First-principles data

Hg₄Zn₂S₃Te₃ (space group No. 156) | PET-MAD-S 1.6 (machine-learned potential) | heat of formation -0.34 eV/atom
K₂Rb₂Se₃S₃ (space group No. 8) | PET-MAD-S 1.6 (machine-learned potential) | heat of formation -0.97 eV/atom
Mo₃Ti₃SiGe₂ (space group No. 189) | PET-OMat-S (machine-learned potential) | heat of formation -0.53 eV/atom
3C-SiC | r2SCAN (remark: doubtful: it includes the strain energy of another functional's geometry) | heat of formation -0.36 eV/atom [measured: formation enthalpy = -0.337 eV/atom (β, 298.15 K)]
HfSiC₂ (space group No. 156) | RPBE | heat of formation -0.15 eV/atom
Ni₅Zr (space group No. 216) | PBE (remark: doubtful: it includes the strain energy of another functional's geometry) | heat of formation -0.29 eV/atom [measured: formation enthalpy = -209.9 kJ/mol (powder, calorimetry)]
HfGe₂ (space group No. 70) | PBEsol | heat of formation -0.55 eV/atom
CHf3O8 (space group R3m) | PBE (remark: doubtful: it includes the strain energy of another functional's geometry) | heat of formation -2.64 eV/atom